compound, space group, system, functional, remark, mean atomic volume [Å3/atom], lab value
Mo3Fe3GaGe, Pm, -, GGA-PBE, -, 13.9, -
cadmium tin oxide CdSnO₃, "C2/m, #12", -1% biaxial strain in the (001) plane, MACE-MPA-0 (machine-learned potential), -, 14.4, -
gray Se, -, +2% uniaxial strain along [11-20], DFT-LDA, doubtful: it relaxed to a cell whose proportions differ from the given one's by over 8%, 23.1, unstrained Se (P3121): volume 26.10 Å³/atom (diffraction)
Au-Sn compound Au₃Sn, "Pm3̄m, #221", -, r²SCAN, -, 19.0, -
rhombohedral Sb, R-3m, -1.2% uniaxial strain along [0001], GGA-PBE, -, 31.3, "unstrained Sb (R-3m): volume 30.21 Å³/atom (299 K, diffraction)"
Ge₆SiO₈, "P6₃mc, #186", -, SevenNet-l3i5 (machine-learned potential), -, 17.1, -
Co₂SSe, "P2₁/m, #11", -, GGA-PBE, -, 16.5, -
TaNbVN3, Pm, -2.4% biaxial strain in the (100) plane, MACE-MPA-0 (machine-learned potential), -, 10.0, -
Al-Ag compound AlAg, "C2/m, #12", +0.5% biaxial strain in the (100) plane, PBE+D4, -, 16.4, unstrained AlAg (R-3m): volume 17.18 Å³/atom (diffraction)
Zr₃Si₃N₈, "R3, #146", -, SevenNet-l3i5 (machine-learned potential), -, 11.9, -
K₂SeO, "P6₃mc, #186", -, GGA-PBEsol, -, 24.9, -
silver oxide AgO, "P4₂/mmc, #131", +0.75% biaxial strain in the (001) plane, DFT-LDA, -, 13.9, unstrained AgO (C2/c): volume 13.33 Å³/atom (diffraction)
Fe-Co-Pd-Ni compound FeCoPdNi, "Pmmm, #47", -3% uniaxial strain along [010], GGA-PBEsol, -, 11.7, -
NbTaAsP, "Imm2, #44", -1.2% biaxial strain in the (010) plane, optB86b-vdW, -, 16.5, -
TiHfLaKO₆, "F4̄3m, #216", -, r²SCAN, -, 12.8, -
cadmium oxide CdO, "F4̄3m, #216", -2% biaxial strain in the (110) plane, DFT-LDA, -, 15.6, unstrained CdO (Fm-3m): volume 12.95 Å³/atom (diffraction)
delta′-Ti₂N, -, -, GGA-PBEsol, -, 12.3, volume 12.58 Å³/atom (diffraction)
Nb₃GeO₈, "P4/mmm, #123", -, r²SCAN, -, 10.4, -
TiGeO₄, "Cmmm, #65", at 5 GPa, rigid-ion Morse (force field), -, 9.7, -
W3MoC4, Imm2, -, GGA-PBEsol, -, 10.3, -
Cr-Fe-Sn compound Cr₃Fe₃Sn₂, "P6̄m2, #187", +1% uniaxial strain along [0001], GGA-PBE, -, 14.3, -
O3-NaCoO2, R-3m, -, PBE+U, -, 9.7, -
trigonal Te, P3121, -, MACE-MPA-0+D3(BJ) (machine-learned potential), doubtful: it relaxed to a cell whose proportions differ from the given one's by over 8%, 30.8, volume 33.77 Å³/atom (diffraction)
cadmium zinc telluride CdZnTe₂, "P3m1, #156", -, r²SCAN, -, 31.9, -